Compound & Symmetry & Case & measured & Functional & Mean atomic volume [A^3/atom] \\
\hline
Ga5As2Sb3 & R3m & +0.75% biaxial strain in the (0001) plane & - & GGA-PBEsol & 26.5 \\
SrGe3Te4 & Pm & - & - & GGA-PBEsol & 28.5 \\
Pt5NiSnSi2 & I-4m2 & - & - & r2SCAN meta-GGA & 16.3 \\
VMn2 & I4/mmm & - & - & SevenNet-0 (machine-learned potential) & 11.6 \\
TaCo6Ti5 & Cmmm & at 5 GPa & - & EAM (force field) & 13.7 \\
C10H22Cl4Se2Sn & C2/c & P = 0.5 GPa & C10H22Cl4Se2Sn (C2/c) at ambient pressure: volume = 11.67 Å³/atom (120 K, diffraction) & rVV10 & 11.0 \\
SnTi2Te3Se3 & P3m1 & - & - & rev-vdW-DF2 & 26.1 \\
ScAuSnS4 & Imma & - & - & HISS & 21.7 \\
UPtIn & P-62m & (10-10) in-plane biaxial strain of +4.5% & - & SevenNet-l3i5 (machine-learned potential) & 22.6 \\
CoNiSi4 & Pmmn & - & - & WC & 12.8 \\
W4Ag & I4/m & - & - & r²SCAN+SOC & 16.2 \\
Ir8AgAu & P2/m & - & - & HSE06 hybrid DFT & 14.6 \\
Ga3NAs2 & I-4m2 & - & - & r2SCAN meta-GGA & 18.4 \\
Hf2Te & C2/m & - & - & PET-OMat-S (machine-learned potential) & 24.2 \\
AgCuCl6 & R-3 & P = 3 GPa & - & GGA-PBEsol & 19.6 \\
Hf4Zr2CoBi2 & Amm2 & - & - & SCAN+rVV10 & 20.9 \\
C8H6BrN3O2 & P-1 & P = 1 GPa & C8H6BrN3O2 (P-1) at ambient pressure: volume = 11.27 Å³/atom (298 K, diffraction) & rVV10 & 10.1 \\
Al3PBi2 & P4/mmm & - & - & GGA-PBEsol & 21.1 \\
NOClF4 & I4cm & P = 1 GPa & - & HSE06+D3 & 13.7 \\
WAs2 & C2/m & - & - & HSE06 hybrid DFT & 16.1 \\
Sc3Au2Zn4 & C2/m & - & - & PBEsol+D3(BJ)-ATM & 16.5 \\
Cr3Si-type Mo3Al & - & (111) in-plane biaxial strain of +2.25% & - & CHGNet 0.3.0 (machine-learned potential) & 15.8 \\
C3H5ClN2S & P2_1/c & - & - & HSE06+D3 & 12.4 \\
TaVPd & P4mm & P = 1.5 GPa & - & SG4 & 15.0 \\
silicon(IV) selenide & P-3m1 & - & SiSe2 (Ibam): volume = 28.28 Å³/atom (diffraction) & PBEsol+D3(BJ) & 19.7 \\
Zn4PbGeO8 & C2/m & - & - & GGA-PBEsol & 11.4 \\
germanium carbide & P6_3/mmc & under uniaxial strain of -3.6% in the [0001] direction & - & DFT-LDA & 15.0 \\
TiNb5Co4Ni2 & Imm2 & - & - & GGA-PBEsol & 13.5 \\
Li2HgSiSSe3 & Cm & - & - & HSE06 hybrid DFT & 23.0 \\
TiTaGaC & P-3m1 & - & - & GGA-PBEsol & 13.7 \\
rock-salt TaC & Fm-3m & +0.8% uniaxial strain along [110] & unstrained TaC (Fm-3m): volume = 11.04 Å³/atom (diffraction) & MACE-MPA-0 (machine-learned potential) & 11.2 \\
Pb7Bi3O2 & I4/mmm & - & - & MACE-MPA-0 (machine-learned potential) & 28.5 \\